Simulation summary

Compound, Space group, System, Functional, Result, expt.
HfTaNbC3, I4mm, -, MACE-MPA-0 (machine-learned potential), ΔH_f -0.8 eV per atom, -
tetragonal ordered W₀.₅Mo₀.₅O₃, P4/nmm, "N(O) center (next to 1 Mo), substitution level 1/24", HSE03, computed maximum gap around the Fermi energy 0.918 eV; computed electronic gap between occupied and empty levels 0.000 eV; total magnetic moment per cell 1 Bohr magnetons; max. atomic spin moment m_s 0.372 Bohr magnetons, -
monoclinic BiS₃Sb, C2/m, -, HSE, computed band gap 1.6 eV, -
trigonal Cu₂HfP₂ (0001) surface, P3̄m1, d_slab = 18.2 Å, r²SCAN, WF 4.4 eV, -
rhombohedral ordered Sc₀.₂₅In₀.₂₅Al₀.₅N (112̄0) surface, R3̄m, d_slab = 7.7 Å, LAK, WF 4.4 eV, -
orthorhombic ordered Sn₀.₅Si₀.₅O₂, Cmmm, -, LDA, bulk modulus 248 GPa, -
monoclinic ordered Ta₀.₅Nb₀.₅SeTe, Cm, -, PBE+D3(BJ), cell volume per atom 23 Å³/atom, -
NbSe2, P63/mmc, "sheet, 1 layer", PBE+D3(BJ), WF 5.5 eV, NbSe2 (P63/mmc): work function 5.9 eV